Simulation summary

Formula; Symmetry; Case; Theory; Remark; V/N [Å³/atom]; experiment
In6Se7; P21/m; at 1 GPa; PET-OMat-S (machine-learned potential); -; 26.3; In6Se7 (P21) at ambient pressure: volume = 25.55 Å³/atom (diffraction)
MoS8W3; P-6m2; biaxial ε∥ = +2.25%, (0001) plane; GFN1-xTB (tight binding); -; 17.8; -
Co4Ge3Zn; R3; -; PBEsol; -; 11.9; -
HTaV; Cm; -; MACE-MPA-0 (machine-learned potential); -; 11.5; -
C4Nb3Ta2Ti3; P3m1; biaxial ε∥ = +1.2%, (0001) plane; PBEsol; -; 13.6; -
AgScSe2; P4/mmm; -; PBE; -; 21.5; -
Pb2ZrTiO6; R3m; +1% biaxial strain in the (0001) plane; r2SCAN; -; 13.7; -
Ag2LaLi; P4/mmm; uniaxial [110] strain of -1.6%; PW91; -; 23.5; -
CrH2; Fm-3m; -; PBEsol; "not the ground state; doubtful"; 5.5; -
Pb4Se5Sn; I4/mmm; biaxial ε∥ = +1.5%, (001) plane; PET-OMat-S (machine-learned potential); -; 30.4; -
CoRuSi4; P4/mmm; -; MACE-MPA-0 (machine-learned potential); -; 13.9; -
O2SnZn; P4mm; at 4 gigapascals; PBE+D3(BJ); -; 14.2; -
Al2Mo3Nb3; Pmm2; uniaxial [100] strain of +0.8%; PET-MAD-S 1.6 (machine-learned potential); -; 16.4; -
Sb2Se2Te; R-3m; -; PBE+D3(BJ); -; 27.9; Sb2Se2Te (R3m): volume = 28.79 Å³/atom (diffraction)
FePt2; I4/mmm; -; EAM (force field); -; 13.5; -
LuScB2S6; R-3; -; PET-OMat-S+D3(BJ) (machine-learned potential); -; 19.6; -